Computed values

formula & symmetry & system & method & remark & result & experimental value \\
\hline
ZrGe & Pnma & - & DFT-LDA & - & volume 17.9 Å³ per atom & - \\
BiAsS₃ & - & atomically thin sheet, on the lattice of BiSbS3 & GGA-PBE & - & mean distance to the nearest neighbour 2.439 Å; height between the outermost atoms 6.424 Å; mean distance from the As site to its 3 nearest neighbours 2.392 Å & - \\
Cd₃In & Immm & -0.8% uniaxial strain along [100] & GGA-PBEsol & - & lattice constant a 2.902 Å; lattice constant b 5.555 Å; lattice constant c 11.16 Å; density 8.346 g/cm³; mean distance to the nearest neighbour 2.902 Å; shortest distance from In to its first shell of neighbours 2.902 Å & - \\
SiO₂ & Pna2₁ & -3% biaxial strain in the (001) plane & SCAN & - & hole mass (harmonic mean over directions) 3.211 m_e & - \\
AlBP₂ & C2/m & - & rev-vdW-DF2 & - & density 2.627 g/cm³; mean distance to the nearest neighbour 2.019 Å; lattice constant a 11.90 Å; lattice constant b 3.451 Å; lattice constant c 6.220 Å; β of the conventional cell 99.13 ° & - \\
MgSc2V2Cd & Cmmm & +1.6% biaxial strain in the (001) plane & GGA-PBEsol & - & lattice constant a 3.851 Å; lattice constant b 14.22 Å; lattice constant c 4.131 Å; density 4.822 g/cm³; mean distance to the nearest neighbour 2.742 Å; shortest distance from V to its first shell of neighbours 2.562 Å & - \\
VNbO₄ & P-4m2 & - & PET-OMat-S (machine-learned potential) & - & volume 10.5 Å³ per atom & - \\
B6N5P & Cm & +2% biaxial strain in the (010) plane & r²SCAN & - & volume 7.1 Å³ per atom & - \\
rock salt YN & - & - & PET-OMAD-S (machine-learned potential) & - & volume 14.3 Å³ per atom & volume 14.65 Å³/atom (diffraction) \\
SiGe & Imm2 & +1.6% uniaxial strain along [100], other dimensions held & GGA-PBEsol & doubtful: the gap is so narrow that the bands may be inverted & mean electron mass 0.27 electron masses & - \\
c-Na₃PSe₄ & - & - & GGA-PBE & doubtful & static permittivity 12.8 & - \\
LaYTi₂S₆ & Fm-3m & - & r²SCAN & - & density of states within about 0.2 eV of the Fermi level 0.407 states/eV per atom & - \\
HfSnS₃O & Cm & - & GGA-PBE & - & hole mass (harmonic mean over directions) 0.984 m_e & - \\
Sr₆SiGeO₂ & Pmma & Pmma order with 33% unlike pairs & GGA-PBE & - & energy relative to the Imm2 order -0.054 meV/atom & - \\
In₃Al₂GaSe₆ & - & atomically thin sheet & HSE06@PBE & doubtful & ionization potential 6.62 eV & - \\
GeSiO₄ & P2₁ & - & DFT-LDA & doubtful: it includes the strain energy of another functional's geometry & energy of formation -2.47 eV per atom & - \\